Calculated properties

According to PBE+D3, tetragonal ordered Ga0.8Al0.2As (I-4) has a hole effective mass m_h* harmonically averaged over directions of 0.100 m₀. At the LDA level, tetragonal CuZrSi2 (P4/nmm) (-1% (001) biaxial strain) shows a mean density of states in a window of roughly ±0.2 eV centred on E_F of 0.375 states/eV per atom, a strain energy of 2.367 meV/atom and a mean biaxial stress (tension positive) of -2.753 GPa. At the CHGNet 0.3.0 (machine-learned potential) level, orthorhombic ZrOHCl (Pmm2) (-0.8% (001) biaxial strain) (remark: doubtful: it relaxed to a cell whose proportions differ from the given one's by over 8%) shows a strain energy of 0.077 meV/atom and a mean biaxial stress (tension positive) of -0.758 GPa. At the PBE level, hexagonal Al9Cr3Si (P63/mmc) shows a lattice parameter a of 7.511 Å and a lattice constant c of 7.822 Å. According to PET-MAD-S 1.6 (machine-learned potential), α-Ti (+0.8% (0001) biaxial strain) (remark: without LO-TO splitting) has a maximum zone-center phonon frequency (no LO-TO splitting) of 193 cm⁻¹. At the r2SCAN level, hexagonal CuLiS (P63/mmc) (+2% (0001) biaxial strain) shows a hole effective mass m_h* harmonically averaged over directions of 0.360 m₀, a strain energy of 8.340 meV/atom and a mean biaxial stress (tension positive) of 4.339 GPa. At the PW91 level, AgGeF6 (P-1) shows a mean density of states in a window of roughly ±0.2 eV centred on E_F of 0.625 states/eV per atom. According to PBE+D3(BJ), orthorhombic ZrW3S6Se2 (Imm2) has an average volume per atom of 19 Å^3/atom. At the PET-OMat-S (machine-learned potential) level, rhombohedral InYO3 (R-3) (under 4.5 GPa) shows an average volume per atom of 14 Å^3/atom. Measurements on InYO3 (P63cm) at ambient pressure find a volume of 13.86 Å³/atom (diffraction). At the rev-vdW-DF2 level, h-BN (uniaxially strained by -1.6% along [1-100]) (remark: doubtful) shows a hole effective mass m_h* harmonically averaged over directions of 1.148 m₀. According to PBE, trigonal ordered W0.5Mo0.5N (P-3m1) (+2.4% (0001) biaxial strain) has a lattice parameter a of 2.927 Å, a lattice constant c of 5.665 Å, a density ρ of 12.16 g/cc, an average nearest-neighbor distance ⟨d_NN⟩ of 2.200 Å, a minimum first-shell coordination distance d_min of Mo of 2.214 Å and a maximum distance from Mo to its first-shell neighbors of 2.214 Å. At the r2SCAN level, cubic Co4WTi (F-43m) (+2.25% (111) biaxial strain) (remark: doubtful) shows an average volume per atom of 13 Å^3/atom. At the r2SCAN level, rhombohedral Cu7Mo3Ti3 (R3m) shows a density ρ of 8.335 g/cc, an average nearest-neighbor distance ⟨d_NN⟩ of 2.505 Å, a lattice parameter a of 4.795 Å, a lattice constant c of 26.30 Å and a mean distance between the Cu site and its first-shell neighbors of 2.603 Å. According to MACE-MPA-0 (machine-learned potential), monoclinic InSc2YN4 (P2/m) has a softest optical mode frequency at q = 0 (negative if unstable) of 112.7 cm⁻¹. According to SevenNet-l3i5 (machine-learned potential), hexagonal AuPt (P-6m2) has a VRH shear modulus G of 43.95 GPa, an E_VRH of 122.7 GPa, a ΔE relative to the CuPt-type structure of 18.84 meV/atom, a ν (Hill average) of 0.395, a longitudinal sound velocity v_l (polycrystalline) of 3.627 km s⁻¹ and a transverse sound velocity v_t of the polycrystalline aggregate of 1.509 km s⁻¹. At the PBEsol level, tetragonal Au3In3N2Bi2 (P4mm) shows an average volume per atom of 21 Å^3/atom. According to Tersoff (force field), monoclinic ordered Si0.5Ge0.5 (P21/m) (+2% biaxial (001) strain at constant perpendicular cell length) has a strain energy of 10.86 meV/atom and a mean biaxial stress (tension positive) of 3.912 GPa. At the PBEsol level, Na2Zn2CSe (P4mm) shows a calculated minimum direct band gap of 0.691 eV. At the PBE level, rhombohedral W3Al (R-3m) shows a mean density of states in a window of roughly ±0.4 eV centred on E_F of 0.546 states/eV per atom. At the PET-OMAD-S (machine-learned potential) level, orthorhombic ordered Zr0.2Ti0.8N (Immm) (+1% (001) biaxial strain) shows a strain energy of 2.889 meV/atom and a mean biaxial stress (tension positive) of 4.611 GPa. At the SevenNet-0 (machine-learned potential) level, hexagonal Al3Ir2Mn3 (P-6m2) (remark: without LO-TO splitting) shows a maximum zone-center phonon frequency (no LO-TO splitting) of 362 cm⁻¹. According to MACE-MPA-0+D3(BJ) (machine-learned potential), rhombohedral Zr5SiN8 (R-3m) has a C44 of 48.99 GPa, a ν (Hill average) of 0.346, a longitudinal sound velocity v_l (polycrystalline) of 7.008 km s⁻¹, a transverse sound velocity v_t of the polycrystalline aggregate of 3.397 km s⁻¹ and a Θ_D (elastic) of 488.6 K. According to revPBE, tetragonal MoO2Se (P4/mmm) (remark: doubtful) has a mean density of states in a window of roughly ±0.2 eV centred on E_F of 0.196 states/eV per atom and an average Fermi velocity of 4.584 10⁵ m/s. At the PBEsol level, tetragonal BiWO4 (I41/a) shows a mean density of states in a window of roughly ±0.4 eV centred on E_F of 0.453 states/eV per atom. According to PET-OMAD-S (machine-learned potential), In6P2AsSb3 (Pmm2) has a VRH shear modulus G of 21.94 GPa, an E_VRH of 57.26 GPa, a ν (Hill average) of 0.305, a Vickers hardness (empirical model) of 3.313 GPa, a longitudinal sound velocity v_l (polycrystalline) of 3.786 km s⁻¹ and a transverse sound velocity v_t of the polycrystalline aggregate of 2.006 km s⁻¹. At the revPBE level, monoclinic Cd3Pd3Sb2 (Pm) (+3% (010) biaxial strain) shows a calculated E_gap of 0.0 eV. At the r2SCAN level, orthorhombic ZrPbO3 (Amm2) (remark: doubtful: it includes the strain energy of another functional's geometry) shows an enthalpy of formation of -2.7 eV atom⁻¹. According to B3LYP, CdCl2-type NiCl2 (R-3m) (-4.5% biaxial strain in the (0001) plane) has a total magnetic moment per atom of 0.7 Bohr magnetons per atom. According to r2SCAN, tetragonal SnTiBa2O6 (P4/mmm) has an enthalpy of formation of -3.0 eV atom⁻¹. At the PBEsol level, simple cubic Si (under 5 GPa) shows a mean density of states in a window of roughly ±0.2 eV centred on E_F of 0.408 states/eV per atom and an average Fermi velocity of 13.30 10⁵ m/s. According to rev-vdW-DF2, monoclinic SnCdCl4 (C2/m) (at the lattice parameters of PbSnCl4) has a calculated E_gap of 2.8 eV. At the LDA level, rhombohedral In2O3 (remark: doubtful: it includes the strain energy of another functional's geometry) shows an energy difference ΔE with respect to the Ia-3 phase of 25.92 meV/atom.